Formula  Symmetry  System  observed  Method  Remark  Result
SnZrO3  Pm-3m  -  -  PBE  -  bulk modulus 157 GPa
monoclinic Mo3Ru3Al5  Cm, #8  -  -  SCAN  -  density of states within about 0.4 eV of the Fermi level 0.664 states/eV per atom
monoclinic Hf5ZrN6  P2/m, #10  under uniaxial strain of +1% in the [010] direction  -  r2SCAN  -  lattice constant a 5.539 Å; lattice constant b 3.226 Å; lattice constant c 7.814 Å; density 12.70 g/cm³; mean distance to the nearest neighbour 2.243 Å; shortest distance from N to its first shell of neighbours 2.223 Å
tetragonal Nb3RuCN2  I4mm, #107  under 6 GPa pressure  -  PBE  -  volume 11.6 Å³ per atom
Na4SbVAs4  I222  -  -  PBE  -  formation energy -0.34 eV per atom
monoclinic SiGe  Cm, #8  -  -  GFN1-xTB (tight binding)  doubtful  mean electron effective mass 0.32 electron masses
Li16Nb2N8O  R-3  -  -  GLLB-SC  -  calculated band gap 6.05 eV
orthorhombic Ga3AlP2As2  Amm2, #38  -  -  PBE  -  longest distance from Al to its first shell of neighbours 2.460 Å
Nb2O5  I4/mmm  -  Nb2O5 (phase not stated): band gap 3.4 eV (n-type)  PBE  -  calculated band gap 0.94 eV
cubic InBSCl4  F-43m, #216  -  -  PBE  -  lowest optical phonon at the zone centre (negative if imaginary) -78.68 cm⁻¹
Nb2CGe MAX phase  P63/mmc, #194  -  -  r²SCAN+SOC  -  volume 14.4 Å³ per atom
Na2MnO3  C2/m  -  -  PBE  not the ground state  volume 10.7 Å³ per atom
Janus SnSSe  P3m1, #156  -  SnSSe (alloy, P-3m1): band gap 1.59 eV (nanostructure, diffuse reflectance)  HSE06  -  calculated band gap 1.36 eV
ScGe2TaO6  Fm-3m  -  -  LDA  -  mean electron effective mass 0.28 electron masses
beta-lithium sulfate  P21/c, #14  -  -  PBE  -  calculated band gap 6.09 eV
cubic Mg2Si (magnesium silicide)  Fm-3m, #225  -  smallest direct gap 2.17 eV  HSE03  -  calculated smallest direct gap 2.424 eV